First-principles data

Compound  Symmetry  Case  Functional  E_form [eV atom⁻¹]  experimental value
ZrMoBe4  F-43m  -  r2SCAN  -0.2  -
Al3O4Cl  R-3  -  r²SCAN+rVV10  -3.0  -
Fe1 Si3 Ti4  I4/mcm  -  r2SCAN  -0.7  -
Cd5 Ni2 O8  Immm  -  r²SCAN+U  -1.2  -
Co1 H5 Na2  P4/mmm  -  r2SCAN  -0.2  -
defect chalcopyrite CdAl2Te4  I-4  -  PBE  -0.5  -
Si2 Y1 Zr2  I4/mmm  -  r2SCAN  -0.7  -
Cl6 Co1 V1  C2  -  r²SCAN+U  -1.1  -
RaSrSF2  P4/nmm  -  r²SCAN+rVV10  -3.4  -
Ca2 In1 Sc1 Se5  P-3m1  -  r2SCAN  -1.7  -
Cl4 I2 Pt1 Rb2  I4/mmm  -  r²SCAN+rVV10  -1.3  -
Co2 Ni1 Si1  Fm-3m  -  r2SCAN  -0.2  -
IrSbAs  P21/c  -  r2SCAN  -0.4  -
B3 Ir5 Mg1  Imm2  -  r2SCAN  -0.3  -
Mo1 Zn7  Fm-3m  treated as non-magnetic  r2SCAN  0.0  -
Au6 S3 Se1  P2  -  r²SCAN+D4  0.0  -
C2 K1 N3  C2  -  r2SCAN  -0.1  -
Al3 B2 O20 P5  C2  -  r2SCAN  -2.7  -
Be4 C4 Mo1 Ti1  P63/mmc  -  r2SCAN  -0.4  -
Ca1 Eu1 P4 Si2  I-4  -  r²SCAN+rVV10  -0.8  -
K1 Na2 P2 Rb3  P-3m1  -  r²SCAN+rVV10  -0.4  -
In1 O6 Sr2 Ta1  I4/m  -  r²SCANh  -3.0  -
B2 Er1 Fe2  I4/mmm  treated as non-magnetic  PBE  -0.4  -
Tl3VO4  I-42m  -  r²SCAN+rVV10  -1.6  -
Ba(OH)2·H2O  Pmc21  -  r²SCAN+rVV10  -1.6  Ba(OH)2(H2O) (phase not stated): formation enthalpy = -299 kcal/mol (298 K)
NaMgF3  Im-3  -  r2SCAN  -3.5  NaMgF3 (Pnma): formation enthalpy = -1716 kJ/mol (298 K)
As1 Hg1 O4 Rb1  I-4  -  HSE06  -1.2  -
Co1 Cs2 H5  Fmm2  -  r2SCAN  -0.1  -
MgSnBr4  C2/m  -  r²SCAN+rVV10  -1.2  -
Mg4CdS5  I-4  -  HSEsol  -1.4  -
Al2IrO6  P-31m  -  r2SCAN  -2.1  -
FeAlO3(OH)  C2/m  -  r²SCAN+rVV10  -2.0  -